Simulation summary

formula	symmetry	system	measured	theory	remark	result
Ni$_{2}$Co$_{3}$Si$_{10}$	C2/m, No. 12	under uniaxial strain of -2% in the [100] direction	-	GGA-PBEsol	-	N(E) within ~0.4 eV of E$_{F}$ 0.218 states/eV per atom; E$_{strain}$ 4.132 meV per atom; longitudinal stress in uniaxial tension (+) or compression (−) -5.339 GPa
Mo6Cu7	R-3m	+3% biaxial strain in the (0001) plane, other dimensions held	-	GGA-PBEsol	-	N(E) within ~0.4 eV of E$_{F}$ 0.863 states/eV per atom; E$_{strain}$ 34.76 meV per atom; mean in-plane normal stress in the tension-positive convention 13.51 GPa
kagome Sn$_{6}$Mn$_{6}$Lu	P6/mmm, No. 191	-	ordered moment 2.15 μB (for Mn, 2 K, neutron diffraction)	WC	-	N(E) within ~0.4 eV of E$_{F}$ 0.585 states/eV per atom; degree of spin polarisation around E$_{F}$ -16.67 %; largest local spin magnetic moment μ$_{spin}$ 2.338 Bohr magnetons
V$_{3}$HfO$_{8}$	Cmmm, No. 65	-	-	GGA-PBE	-	N(E) within ~0.4 eV of E$_{F}$ 0.420 states/eV per atom; degree of spin polarisation around E$_{F}$ 94.22 %; largest local spin magnetic moment μ$_{spin}$ 1.051 Bohr magnetons
MoV3Se8	C2/m	-	-	LDA	-	N(E) within ~0.4 eV of E$_{F}$ 0.726 states/eV per atom; degree of spin polarisation around E$_{F}$ 5.19 %; largest local spin magnetic moment μ$_{spin}$ 0.930 Bohr magnetons
IrRu$_{11}$	Pmm2, No. 25	-	-	GGA-PBE	-	N(E) within ~0.4 eV of E$_{F}$ 0.846 states/eV per atom
YSiGeNbSe$_{8}$	I$\bar{4}$m2, No. 119	-	-	LDA	-	N(E) within ~0.4 eV of E$_{F}$ 0.151 states/eV per atom
VMn$_{3}$Na$_{2}$O$_{8}$	R$\bar{3}$m, No. 166	-	-	GGA-PBEsol	-	N(E) within ~0.4 eV of E$_{F}$ 0.505 states/eV per atom; degree of spin polarisation around E$_{F}$ 2.67 %; largest local spin magnetic moment μ$_{spin}$ 2.697 Bohr magnetons
Ti2Ni2GeSi	P21/m	+1% biaxial strain in the (010) plane	-	r²SCAN	doubtful: the average over energy may be far from the value at the Fermi level itself, and can even change the other way	N(E) within ~0.4 eV of E$_{F}$ 0.486 states/eV per atom
AlCuSiSe$_{4}$	Aem2, No. 39	-	-	r²SCAN	-	N(E) within ~0.4 eV of E$_{F}$ 0.188 states/eV per atom
TaHfC$_{2}$	Pm, No. 6	shear strain of +1.5% between the [001] and [010] directions	-	GGA-PBE	-	N(E) within ~0.4 eV of E$_{F}$ 0.254 states/eV per atom; E$_{strain}$ 1.944 meV per atom; τ$_{shear}$ 3.483 GPa
PdPtFe$_{2}$	P4/mmm, No. 123	collinear AFM, moments changing sign from one (001) plane to the next	-	GGA-PBEsol	-	N(E) within ~0.4 eV of E$_{F}$ 0.956 states/eV per atom; largest local spin magnetic moment μ$_{spin}$ 2.872 Bohr magnetons; relative energy vs. the run started from ferromagnetic order 29.43 meV per Fe atom
Ti$_{6}$HfC$_{2}$N$_{5}$	R3m, No. 160	-	-	GGA-PBEsol	-	N(E) within ~0.4 eV of E$_{F}$ 0.328 states/eV per atom
W$_{2}$NbTaO$_{8}$	Pm, No. 6	under uniaxial strain of +3% in the [001] direction	-	r²SCAN	-	N(E) within ~0.4 eV of E$_{F}$ 0.356 states/eV per atom; E$_{strain}$ 6.214 meV per atom; longitudinal stress in uniaxial tension (+) or compression (−) 6.193 GPa
In$_{2}$Pt$_{3}$	P6$_{3}$/mmc, No. 194	-	-	LAK	doubtful	N(E) within ~0.4 eV of E$_{F}$ 0.232 states/eV per atom
Co$_{3}$Ta	R$\bar{3}$m, No. 166	under uniaxial strain of +4.5% in the [0001] direction	-	MS2	-	N(E) within ~0.4 eV of E$_{F}$ 0.765 states/eV per atom